Computed values

According to r²SCAN, NaScBr4 in C2/c has a volume per atom of 32.4 Å^3/atom.
At the r²SCAN level, Gd3CNH2 in R3m, No. 160 shows a volume per atom of 14.8 Å^3/atom.
At the r2SCAN+U+rVV10 level, potassium tetrachlorochromate(II) (K2CrCl4) in P4/mmm, No. 123 shows a volume per atom of 28.9 Å^3/atom.
According to r²SCAN, Ba6NiZn3 in C2/m, No. 12 has a volume per atom of 41.0 Å^3/atom.
At the r2SCAN+U level, Ca2NiTcO6 in P21/c, No. 14 shows a volume per atom of 11.3 Å^3/atom.
At the r2SCAN+rVV10 level, Hf2OsTe2 in R3m shows a volume per atom of 25.8 Å^3/atom.
According to r2SCAN+U, SrCrTeO6 in Cc, No. 9 has a volume per atom of 13.6 Å^3/atom.
According to r2SCAN+rVV10, rock-salt YBi in Fm-3m has a volume per atom of 31.1 Å^3/atom.
According to HSEsol, RbAlSe2 in C2/c, No. 15 has a volume per atom of 29.2 Å^3/atom.
According to r2SCAN+U, CrAcO3 in Pm-3m, No. 221 has a volume per atom of 12.2 Å^3/atom.
According to r2SCAN+rVV10, CsFeSe2 in C2/m, No. 12 has a volume per atom of 30.9 Å^3/atom.
At the r2SCAN+rVV10 level, manganese(II) bromide (MnBr2) in P-1, No. 2 shows a volume per atom of 27.3 Å^3/atom.
According to r²SCAN, CoAsTe in P21/c has a volume per atom of 18.4 Å^3/atom.
When CuO (C2/c) is measured, the volume is 10.13 Å³/atom (diffraction). According to r²SCAN, cupric oxide (CuO) in I41/acd, No. 142 has a volume per atom of 9.7 Å^3/atom.
In the lab, TlI (Pm-3m) shows a volume of 36.99 Å³/atom (diffraction). According to PBE, thallium iodide (TlI) in F-43m, No. 216 has a volume per atom of 62.8 Å^3/atom.
At the r2SCAN+rVV10 level, KB(OH)4 in I4cm, No. 108 shows a volume per atom of 9.2 Å^3/atom.
Experiment gives IrTe2 (C2) a volume of 23.77 Å³/atom (100 K, diffraction). At the r2SCAN+rVV10 level, pyrite iridium ditelluride shows a volume per atom of 22.6 Å^3/atom.
According to r²SCAN, Y3Ni2Ge3Si in Cm has a volume per atom of 18.5 Å^3/atom.
According to r²SCAN, LuVB4 in P6/mmm, No. 191 has a volume per atom of 9.2 Å^3/atom.
At the r2SCAN+U level, Ni2GaO4 in Fd-3m, No. 227 shows a volume per atom of 9.9 Å^3/atom.
According to PBE, Sr2GdInS4 in I4/mmm, No. 139 has a volume per atom of 26.9 Å^3/atom.
According to PBE, palladium(II) chloride (PdCl2) in Pnnm, No. 58 has a volume per atom of 32.3 Å^3/atom.
According to r²SCAN, IrVO4 in P2/c, No. 13 has a volume per atom of 10.0 Å^3/atom.
According to r2SCAN+rVV10, As2SeS2 in Cmc21 has a volume per atom of 26.4 Å^3/atom.
According to r2SCANh, AcMg4P3Te in P3m1, No. 156 has a volume per atom of 26.3 Å^3/atom.
According to r²SCAN, Li2BeGeO4 in Pc, No. 7 has a volume per atom of 9.3 Å^3/atom.
At the r²SCAN level, CuNb(BO3)2 in R-3, No. 148 shows a volume per atom of 9.8 Å^3/atom.
According to HSE06, silver trifluoride (AgF3) in C2/c, No. 15 has a volume per atom of 15.8 Å^3/atom.
According to r²SCAN, PmMg12Bi9 in Immm, No. 71 has a volume per atom of 31.9 Å^3/atom.
At the r²SCAN level, Ag2HfCl4F2 in Fmmm, No. 69 shows a volume per atom of 25.8 Å^3/atom.
At the r2SCAN+rVV10 level, Rb7Ca2Y7Se16 in R3m shows a volume per atom of 29.8 Å^3/atom.
According to r2SCAN+rVV10, Cs2CaScBr6 in R3m, No. 160 has a volume per atom of 34.2 Å^3/atom.